Computed values

crystal	space group	case	functional	calculated E_gap [eV]	experiment
rock-salt lithium iodide	-	-	r²SCAN	5.00	band gap = 6.1 eV (NaCl structure)
SiGe	R-3m	-	HSE06	0.99	Si0.5Ge0.5 (alloy, amorphous): optical gap = 1.45 eV (film, hydrogenated a-Si,Ge:H, about 50 at.% Ge, glow discharge, Tauc plot)
CuZnO2	I-42d	-	PBEsol	0.00	-
InAl2PAs2	I-4m2	+1.5% (001) biaxial strain, out-of-plane dimension fixed	PBEsol	1.04	-
ordered PbSe0.25S0.75	Pm-3m	-	PBE	0.24	-
O3-sodium cobalt oxide	R-3m	biaxially strained by +1% in the (0001) plane	B3LYP	4.12	-
gamma-TiAl	P4/mmm	+3% biaxial strain in the (001) plane, other dimensions held	revPBE	0.00	unstrained TiAl (phase not stated): band gap = 0 eV (metallic, no gap)
Rb2PtGe2	P-3m1	-	AM05	0.00	-
rock-salt lithium chloride	Fm-3m	-	PBE	6.21	band gap = 9.5 eV (rock-salt, approximate)
ordered Sn0.25Si0.75	P-4m2	-	GW (G₀W₀@PBE)	0.64	-
defect chalcopyrite zinc indium selenide	-	-	mBJ	1.97	band gap = 1.82 eV (defect chalcopyrite, photoelectric)
chalcopyrite copper indium ditelluride	-	under an applied pressure of 1.5 GPa	PBEsol0	1.23	CuInTe2 (I-42d) at ambient pressure: band gap = 0.95 eV
AlBPSb	P3m1	+1.6% uniaxial strain along [0001]	r²SCAN	0.79	-
zinc-blende AlP	F-43m	-1% biaxial strain in the (001) plane	PBE0	2.99	unstrained AlP (zincblende, F-43m): band gap = 2.45 eV (298 K, indirect)
B2 LiMg	-	-	PBEsol	0.00	-
rubidium azide (RbN3)	P4/mmm	under an applied pressure of 4 GPa	SCAN	4.27	-
InAl2P3	P3m1	-	HSE06	1.96	-
yttrium platinum antimonide (YPtSb)	F-43m	under an applied pressure of 0.5 GPa	LDA	0.47	YPtSb (F-43m) at ambient pressure: band gap = 0.16 eV (high-temperature resistivity)
ordered Mg0.5Zn0.5Se	R3m	-	LAK	2.54	-
wurtzite zinc monoxide	P63mc	biaxially strained by -2.25% in the (0001) plane	HSE06@PBE	2.56	unstrained ZnO (P63mc): band gap = 3.37 eV (powder, 10 K, photoluminescence)
zinc-blende boron antimonide	-	-	HSE06@PBE	1.26	-
cubic zinc telluride	-	under an applied pressure of 4 GPa	mBJ+SOC	2.46	ZnTe (zinc blende, F-43m) at ambient pressure: band gap = 2.25 eV
inverse perovskite Ca3NTl	-	-	MS2	0.00	-
zinc-blende boron monophosphide	-	+0.8% strain applied along the [001] axis	PBE0@PBE	2.52	unstrained BP (adamantine, F-43m): band gap = 2.0 eV (300 K)
NaSbN2	R-3m	-	PBEsol	1.58	-
Pb2MgS2Se	P-3m1	constrained to the Pb2CdS2Se lattice	PBE0	1.70	-
CoNiSi2	P4/mmm	-	r²SCAN	0.00	-
CdSnSSe	R3m	constrained to the PbSnSSe lattice	LDA	0.16	-
NiAgCu2	P4/mmm	-	PBE	0.00	-
perovskite KMgF3	Pm-3m	-	PBEsol	7.11	-
MgS	Fm-3m	on the lattice of MgSe	HSE06@PBE	3.53	-
B2 RuGa	Pm-3m	biaxially strained by -1% in the (110) plane	PBEsol	0.00	-